Calculated properties

We ran PBEsol+D3(BJ) on AlAs6In5 (space group #156) (remark: doubtful: the gap is so narrow that the bands may be crossed or inverted) and found that its calculated Eg (direct) is 0.070 eV.
We ran LDA on NiTe2 (space group #164) (at the lattice parameters of PtTe2) and found that its D(E) averaged from about 0.2 eV below to about 0.2 eV above EF is 0.544 states/eV per atom and its Fermi velocity averaged over the Fermi surface is 5.255 10⁵ m/s.
We ran LDA on BiSc (space group #225) and found that its D(E) averaged from about 0.2 eV below to about 0.2 eV above EF is 0.200 states/eV per atom, its Fermi velocity averaged over the Fermi surface is 6.461 10⁵ m/s, its GH is 35.63 GPa, its polycrystalline Young's modulus (Hill) is 91.44 GPa, its elastic tensor component C11 is 164.4 GPa and its elastic tensor component C12 is 23.28 GPa.
We ran HSE06@PBE on AlO2Rb (space group #33) (-3% biaxial strain parallel to (001)) and found that its calculated Eg (direct) is 5.602 eV.
When Sn2ZrNbO6 (space group Pmm2) is calculated with MACE-MPA-0 (machine-learned potential), the lowest optical phonon frequency at Γ (imaginary shown as negative) is -46.61 cm⁻¹.
We ran PBE on Nb2CN (space group Imma) and found that its atomic volume is 11.1 Å3/atom.
We ran MACE-MPA-0+D3(BJ) (machine-learned potential) on SnSiO4 (space group Ima2) (remark: without LO-TO splitting) and found that its highest-frequency Γ mode without LO–TO splitting is 1058 cm⁻¹.
When BaLaO6RuSr (space group #146) (-1.5% biaxial strain parallel to (0001)) is calculated with SevenNet-l3i5+D3(BJ) (machine-learned potential), the energy relative to the unstrained structure is 4.465 meV atom⁻¹ and the average in-plane normal stress (+ tensile, − compressive) is -3.040 GPa.
Measurements on O2Ta (P42/mnm) find a band gap of 0.3 eV (film, spectroscopic ellipsometry). We ran vdW-DF-cx on O2Ta (space group #194) and found that its calculated band gap is 0.00 eV.
When B4 MgO (+2.25% biaxial strain parallel to (0001)) is calculated with PBE, the out-of-plane strain ε⊥ for the (0001) orientation is -5.001 %.
When a nanosheet of O2PbSn (in-plane εxx = εyy = +1%) is calculated with PBE, the lowest optical phonon frequency at Γ (imaginary shown as negative) is 88.08 cm⁻¹.
We ran PBE on LaLuO3 (space group #156) (+1.5% biaxial strain parallel to (0001)) and found that its energy relative to the unstrained structure is 4.501 meV atom⁻¹ and its average in-plane normal stress (+ tensile, − compressive) is 3.302 GPa.
In the lab, unstrained O4SiZr (I41/amd) shows a volume of 10.99 Å³/atom (diffraction). We ran PBEsol on zircon (O4SiZr) (+0.5% biaxial strain parallel to (100)) and found that its atomic volume is 11.0 Å3/atom.
When Cr2N2VW (space group #99) is calculated with PET-OMat-S (machine-learned potential), the compression modulus is 296 GPa.
When Hf2TiVO8 (space group C2/m) (-2.4% biaxial strain in the (001) plane) is calculated with PET-OMat-S (machine-learned potential), the energy relative to the unstrained structure is 12.93 meV atom⁻¹ and the average in-plane normal stress (+ tensile, − compressive) is -7.509 GPa.
When AuCu3-type YSn3 (space group Pm-3m) is calculated with PBE, the compression modulus is 57 GPa.
We ran LAK on CoNiRuSi6 (space group #107) (at a pressure of 4.5 GPa) and found that its D(E) averaged from about 0.2 eV below to about 0.2 eV above EF is 0.300 states/eV per atom.
We ran PBE+D3(BJ) on In2Te3 (space group #44) (+3% strain applied along the [001] axis) and found that its energy relative to the unstrained structure is 2.323 meV atom⁻¹ and its uniaxial tensile stress (negative in compression) is 0.705 GPa.
We ran PBEsol on MnMo2CoGe2 (space group P3m1) (remark: doubtful) and found that its mass per unit volume is 9.206 g/cm^3.
When GaInO6Zn3 (space group #160) (at a pressure of 5 GPa) is calculated with PBE, the lattice parameter along the a axis is 3.296 Å, the c lattice constant is 41.51 Å, the mass per unit volume is 6.078 g/cm^3, the mean distance to the closest neighbouring atom is 1.977 Å, the min. Ga–1NN distance is 1.903 Å and the longest center-to-vertex distance in the Ga coordination polyhedron is 1.986 Å.
We ran PBE on TaW2 (space group I4/mmm) and found that its D(E) averaged from about 0.2 eV below to about 0.2 eV above EF is 0.378 states/eV per atom and its Fermi velocity averaged over the Fermi surface is 8.259 10⁵ m/s.
We ran PBE on MnNiPdPt (space group #47) and found that its mass per unit volume is 12.40 g/cm^3, its mean distance to the closest neighbouring atom is 2.677 Å, its lattice parameter along the a axis is 3.714 Å, its b-axis lattice constant is 3.856 Å, its c lattice constant is 3.883 Å and its ⟨dNN⟩ (Pt site, 12-fold coordination) is 2.700 Å.
When LaNaO6Ti2 (space group #121) (-2.4% biaxial strain parallel to (100)) is calculated with SevenNet-l3i5+D3(BJ) (machine-learned potential), the atomic volume is 11.2 Å3/atom.
When skutterudite Os4Sb12Sr is calculated with r²SCAN+D3(BJ), the ΔEf is -0.22 eV atom⁻¹.